Calculated properties

We ran PBEsol on CsBaF3 [R3c] and found that its ΔEf is -3.36 eV per atom.
We ran LDA on orthorhombic strontium niobium selenide (Sr2Nb2Se7) [Cmc21] (remark: doubtful: it includes the strain energy of another functional's geometry) and found that its ΔEf is -1.05 eV per atom.
We ran r²SCAN+rVV10 on tetragonal Y2CuZnP2O2 [P-4m2] and found that its ΔEf is -2.02 eV per atom.
We ran HSE06 on tetragonal tungsten chromium nitride (WCrN) [P4/nmm] and found that its ΔEf is 0.16 eV per atom.
When monoclinic AuSn intermetallic [P2/m] is calculated with rev-vdW-DF2 (remark: doubtful: it includes the strain energy of another functional's geometry), the ΔEf is 0.04 eV per atom. As measured, AuSn (P63/mmc) has a formation enthalpy of -30.5 kJ/mol (at 273 K, by metal solution calorimetry).
When trigonal Ta5TiCN5 [P3m1] is calculated with r²SCAN, the ΔEf is -1.22 eV per atom.
When TiNbC [R3m] is calculated with SOGGA, the ΔEf is -0.60 eV per atom.
We ran r²SCAN+SOC on trigonal dititanium nitride (Ti2N) [P-3m1] and found that its ΔEf is -1.44 eV per atom. Measurements on Ti2N (P42/mnm) find a formation enthalpy of -397.4 kJ/mol (handbook value quoted as experimental).
We ran TPSS on orthorhombic magnesium zinc oxide (Mg5ZnO6) [Amm2] (remark: doubtful: it includes the strain energy of another functional's geometry) and found that its ΔEf is -2.53 eV per atom.
We ran r²SCAN+D3(BJ) on triclinic Ag2BrICl2 [P1] and found that its ΔEf is -0.49 eV per atom.
We ran r²SCAN+rVV10 on orthorhombic Co2Ni2GaHg3 intermetallic [Fmmm] (remark: doubtful: it includes the strain energy of another functional's geometry) and found that its ΔEf is 0.24 eV per atom.
We ran r²SCAN+SOC on Cd5PbSSe5 [R3] (remark: doubtful: it includes the strain energy of another functional's geometry) and found that its ΔEf is -0.67 eV per atom.
When monoclinic TaPt2SeS4Te [Cm] is calculated with LDA (remark: doubtful: it includes the strain energy of another functional's geometry), the ΔEf is -0.57 eV per atom.
We ran BEEF-vdW on orthorhombic Sc2ZnAl intermetallic [Pmma] and found that its ΔEf is -0.42 eV per atom.
We ran WC on orthorhombic La2Ru2Zn intermetallic [Immm] and found that its ΔEf is -0.23 eV per atom.
When tetragonal Ti2MnIr2CuGa2 [P-4m2] is calculated with MACE-MPA-0 (machine-learned potential), the ΔEf is -0.55 eV per atom.